Calculated properties

crystal	symmetry	system	theory	remark	result	measured
orthorhombic IrRh	Pmmm, No. 47	-1% uniaxial deformation along [001]	PBE	-	electronic density of states near the Fermi level (within about 0.2 eV) 1.157 states/eV per atom; E_strain 2.229 meV per atom; uniaxial stress (tension positive) -5.106 GPa	-
rhombohedral Cd₄SeTe₃	R3m, No. 160	-	PET-OMat-S+D3(BJ) (machine-learned potential)	-	cell volume per atom 33.1 Å^3/atom	-
tetragonal ScPb₂TaO₆	P4/mmm, No. 123	-	LAK	doubtful: it includes the strain energy of another functional's geometry	formation energy -2.68 eV/atom	-
rhombohedral Na₂TaNbO₆	R3, No. 146	(0001) plane strained biaxially by +2%	r2SCAN	doubtful	electron band mass 0.73 m_0	-
rhombohedral SiC₃	R3m, No. 160	(0001) plane strained biaxially by +0.75%	GFN1-xTB (tight binding)	-	E_strain 1.699 meV per atom; ⟨σ_∥⟩ (tension positive) 4.309 GPa	-
orthorhombic MgCo₂O₃	Cmc2₁, No. 36	-	CHGNet 0.3.0 (machine-learned potential)	-	cell volume per atom 12.3 Å^3/atom	-
monoclinic SnWO₅	Pm, No. 6	-	LDA	-	electron band mass 0.49 m_0	-
rhombohedral HfTaV₄	R3̄m, No. 166	(112̄0) plane strained biaxially by -4.5%	TPSS	doubtful	electronic density of states near the Fermi level (within about 0.4 eV) 1.297 states/eV per atom	-
tetragonal MgLa₂O₄	I4/mmm, No. 139	-	r2SCAN	-	calculated energy gap 2.87 eV	-
tetragonal Li₂BiNbO₆	P4/m, No. 83	-	PBEsol	-	electronic density of states near the Fermi level (within about 0.2 eV) 0.038 states/eV per atom	-
B2 MgAg	-	-	r2SCAN	-	cell length a 3.299 Å; ρ 6.110 g/cm^3; average distance from each atom to its closest neighbor 2.857 Å	a = 3.311 Å (diffraction), density 6.042 g/cm³ (single crystal, 298 K)
rhombohedral Ta₃CP₂	R32, No. 155	-	PET-OMat-S (machine-learned potential)	-	cell volume per atom 14.6 Å^3/atom	-
tetragonal Cd₃Al	P4/mmm, No. 123	in the Ga₃Al lattice	LDA	doubtful	Fermi velocity averaged over the Fermi surface 11.64 10⁵ m/s	-
trigonal VZrS₂Se₂	P3̄m1, No. 164	-	PBE	-	magnetic moment 0.18 Bohr magnetons per atom	-
orthorhombic Ga₂SiO₅	Pnma, No. 62	-	PBE	-	cell length a 8.023 Å; b-axis lattice constant 5.990 Å; cell length c 7.805 Å; ρ 4.383 g/cm^3; average distance from each atom to its closest neighbor 1.721 Å; minimum first-shell distance around Ga 1.805 Å	-
MgGeN2	R-3m	-	LDA	doubtful: it includes the strain energy of another functional's geometry	ΔE relative to Pna21 171.8 meV per atom	-
trigonal MgCdZn₂S₄	P3m1, No. 156	+1.5% uniaxial deformation along [0001]	PBEsol	-	cell length a 3.895 Å; cell length c 13.08 Å; ρ 3.823 g/cm^3; average distance from each atom to its closest neighbor 2.368 Å; minimum first-shell distance around S 2.325 Å; longest S bond length in the first coordination shell 2.523 Å	-
hexagonal HfN	P6₃/mmc, No. 194	initialized in the P63/mmc phase	PET-OMAD-S (machine-learned potential)	-	cell volume per atom 11.3 Å^3/atom	HfN (Fm-3m): volume 11.53 Å³/atom (diffraction)
Ge2SSe	Pmn21	+2.4% biaxial strain in the (010) plane, other dimensions held	GW (G₀W₀@PBE)	-	calculated smallest valence-to-conduction band gap at the same k-point 1.565 eV	unstrained Ge2SSe (alloy, Pnma): smallest direct gap 1.38 eV (polarised absorption and photoreflectance)
KO3Cl phase II	R3m	-	GW (G₀W₀@PBE)	doubtful: the step to a band edge, which was taken from another method's bands, may not hold here	calculated energy gap 8.59 eV	KO3Cl (P21/m): band gap 8.0 eV (reflection and photoemission yield spectra)
orthorhombic AuAg₃	Pmmn, No. 59	-1.2% uniaxial deformation along [010]	PET-OMat-S (machine-learned potential)	-	E_strain 0.775 meV per atom; uniaxial stress (tension positive) -1.162 GPa	-
tetragonal In₂PAs	P4̄m2, No. 115	-	HSE06	-	calculated smallest valence-to-conduction band gap at the same k-point 0.730 eV	-
tetragonal CsKF₂	P4/mmm, No. 123	-	PBEsol	-	cell volume per atom 23.3 Å^3/atom	-
BiSb3Te6	R3m	+1.5% biaxial strain in the (0001) plane	PBE+D3(BJ)	-	E_strain 2.995 meV per atom; ⟨σ_∥⟩ (tension positive) 0.977 GPa	-